Computed values

Ni₂Pt₃Co₂ in #8 by optPBE-vdW → magnetic moment 0.83 μB/atom
Y₄N₂STe₂ in #12 by HSE06 → shortest distance from Y to its first shell of neighbours 2.130 Å, longest distance from Y to its first shell of neighbours 2.334 Å
UCo4Al in F-43m by rVV10 → density of states within about 0.2 eV of the Fermi level 1.487 states/eV per atom
MnTe2 in Cmce by rev-vdW-DF2 → volume 25.6 Å³/atom [expt.: MnTe2 (Pa-3): volume 27.89 Å³/atom (diffraction)]
3R-CuLaO₂, ε_biax = -1.5% in the (112̄0) plane by vdW-DF → energy relative to the unstrained cell 4.676 meV/atom, mean in-plane stress, positive in tension -2.628 GPa
TlU₂Se₆ in #71 by OFR2 → theoretical band gap 0.00 eV
Ni₄HfMg in #216 by HSE06 → density of states within about 0.2 eV of the Fermi level 0.501 states/eV per atom, shear modulus (Hill average) 70.39 GPa, Young's modulus (Hill average) 184.9 GPa, elastic constant C11 236.1 GPa, elastic constant C12 130.0 GPa, elastic constant C44 85.10 GPa
Zn₄BeS₃Se₂ in #160 by MACE-MPA-0 (machine-learned potential) → bulk modulus 66 GPa
Ir₃B₂ in #74, -1.5% uniaxial deformation along [001] by r2SCAN → volume 11.7 Å³/atom
CdK₂ZnF₆ in #123, at a pressure of 3 GPa by LDA → theoretical smallest direct gap 4.895 eV
Na2ZnF4 in I4/mmm by GW (G0W0@HSE06) → theoretical band gap 8.66 eV
In4SiC4 in P63mc by PBEsol → bulk modulus 114 GPa
MoZr₂Ge₂ in #127 by HSE06 → density of states within about 0.2 eV of the Fermi level 0.243 states/eV per atom
C2H2Cl4 in P21/c, at 1 GPa by SevenNet-l3i5+D3(BJ) (machine-learned potential) → volume 16.3 Å³/atom
Cu₂MgSiS₂TeSe in #9 by TM (remark: doubtful: it includes the strain energy of another functional's geometry) → formation energy -0.37 eV/atom
Nb₂SrBa₃O₉ in #164, +1.2% uniaxial deformation along [112̄0] by HSE06 → theoretical smallest direct gap 4.468 eV